DFT results

Compound & Space group & experimental value & Theory & Elastic modulus C33 [GPa] & Elastic modulus C44 [GPa] & Elastic modulus C66 [GPa] \\
\hline
chalcopyrite CuGaSe2 & - & - & HSEsol & 102 & 44.9 & 44.7 \\
CuSe3Br & Pmna & - & AM05 & 39.3 & 11.2 & 2.9 \\
ZrSiS & P4/nmm & - & LDA & 251 & 92.7 & 145 \\
C15 TaV2 & - & - & BEEF-vdW & 260 & 31.6 & 31.6 \\
alpha-B6O & - & - & LDA & 479 & 183 & 240 \\
CuH & P63mc & - & MS2 & 169 & 34.2 & 33.2 \\
calcite-type MgCO3 & - & C33 156 GPa (ultrasonic), C44 54.8 GPa (magnesite), C66 93 GPa (Brillouin scattering) & r2SCAN & 160 & 59.2 & 96.0 \\
antifluorite Mg2Si & - & C44 46.4 GPa (sound velocities) & vdW-DF-cx & 117 & 45.6 & 45.6 \\
szomolnokite (FeSO4·H2O) & C2/c & - & optB88-vdW & 70.6 & 25.9 & 26.7 \\
BaB6 & Pm-3m & - & rev-vdW-DF2 & 393 & 108 & 108 \\
galaxite (MnAl2O4) & - & C44 124.9 GPa (single crystal, Brillouin scattering) & rev-vdW-DF2 & 262 & 92.3 & 92.3 \\
rock-salt LaTe & Fm-3m & - & PBE0 & 153 & 7.4 & 7.4 \\
CsH2PO4 & P21/m & - & HSE06+D3 & 40.5 & 10.8 & 9.4 \\
rock-salt NaBr & Fm-3m & C44 9.7 GPa (rock-salt, single crystal, 293 K) & HSE06 & 40.9 & 10.3 & 10.3 \\
dhcp La & - & - & PBEsol & 60.1 & 15.8 & 17.9 \\
cubic Laves phase GdAl2 & - & C44 64.61 GPa (4 K, measured elastic constants) & B3LYP & 160 & 50.6 & 50.6 \\
Re2C & P63/mmc & - & vdW-DF-cx & 980 & 266 & 259 \\
rock-salt NaCl & Fm-3m & C44 13 GPa (single crystal), C66 12.8 GPa (single crystal) & LDA & 70.5 & 12.9 & 12.9 \\
cubic RbBH4 & F-43m & - & r2SCAN & 35.0 & 5.9 & 5.9 \\
rock salt EuS & - & C44 27.3 GPa (cubic, 77 K) & PBE+D3 & 158 & 28.6 & 28.6 \\
L12 Cu3Au & Pm-3m & C44 66.3 GPa (single crystal) & MS2 & 215 & 84.3 & 84.3 \\
La2Zr2O7 & Fd-3m & - & PBEsol & 279 & 91.6 & 91.6 \\
half-Heusler HfCoSb & F-43m & - & LDA & 317 & 82.6 & 82.6 \\
bixbyite Sc2O3 & - & - & vdW-DF3-opt2 & 276 & 88.4 & 88.4 \\